PBE predicts that BaPb2Ti3O9 (#65) has a hole conductivity effective mass (directional harmonic mean) of 0.653 m0.
PBE+D3(BJ) gives cubic CsPbBr3 (2 GPa) a hole conductivity effective mass (directional harmonic mean) of 0.108 m0. As measured, CsPbBr3 (Pnma) at ambient pressure has a hole mass of 0.24 m_e (single crystal, angle-resolved photoelectron spectroscopy).
PBE predicts that Ge3Si3N8 (#5) (+1.2% [001] uniaxial strain) (remark: doubtful) has a hole conductivity effective mass (directional harmonic mean) of 1.391 m0.
r²SCAN gives ZrO2 (#141) (lattice fixed to that of TiO2) a hole conductivity effective mass (directional harmonic mean) of 0.948 m0.
PBE predicts that Cs2SnPbCl6 (#123) (ε_biax = +2% in the (001) plane) has a hole conductivity effective mass (directional harmonic mean) of 0.161 m0, a strain energy of 5.868 meV atom⁻¹ and an average of the two in-plane principal stresses (tension taken as positive) of 1.229 GPa.
PBEsol predicts that SnGeTi2O8 (#47) (+1.6% strain along the [001] axis, no transverse cell relaxation) has a hole conductivity effective mass (directional harmonic mean) of 1.690 m0, a strain energy of 3.606 meV atom⁻¹ and a uniaxial stress (tension positive) of 6.613 GPa.
PBEsol predicts that TiSiC2 (#156) (-1.5% biaxial strain parallel to (11-20), zero out-of-plane strain) has a hole conductivity effective mass (directional harmonic mean) of 0.567 m0, a strain energy of 8.421 meV atom⁻¹ and an average of the two in-plane principal stresses (tension taken as positive) of -7.207 GPa.
PBEsol gives MnZnO3 (#155) (ε_biax = +1.5% in the (0001) plane) (remark: doubtful) a hole conductivity effective mass (directional harmonic mean) of 4.494 m0.
PBEsol predicts that NiWO4 (P2/c) (-2.4% uniaxial strain along [001]) (remark: doubtful) has a hole conductivity effective mass (directional harmonic mean) of 1.010 m0.
PBEsol+D3 predicts that rutile MgF2 (+1.6% [110] uniaxial strain) has a hole conductivity effective mass (directional harmonic mean) of 2.940 m0, a strain energy of 1.294 meV atom⁻¹ and a uniaxial stress (tension positive) of 2.942 GPa.
GLLB-SC gives YScTa2O8 (#3) (ε_biax = -1.6% in the (001) plane) a hole conductivity effective mass (directional harmonic mean) of 2.678 m0.
r²SCAN gives CsKHCl (P4mm) (+1.2% uniaxial strain along [001]) (remark: doubtful) a hole conductivity effective mass (directional harmonic mean) of 1.165 m0.